DFT-r2SCAN run on LiY3C (Pm-3m) finished: volume = 24.8 Å³/atom
DFT-r2SCAN run on Be2SiC2 (P-4m2) finished: volume = 8.1 Å³/atom
r²SCAN+U run on CuAlO2 (Pna21) finished: volume = 11.1 Å³/atom; vs measured: CuAlO2 (R-3m): volume = 10.04 Å³/atom (diffraction)
r²SCAN+U run on Cu4Tl3RbO4 (Cm) finished: volume = 19.7 Å³/atom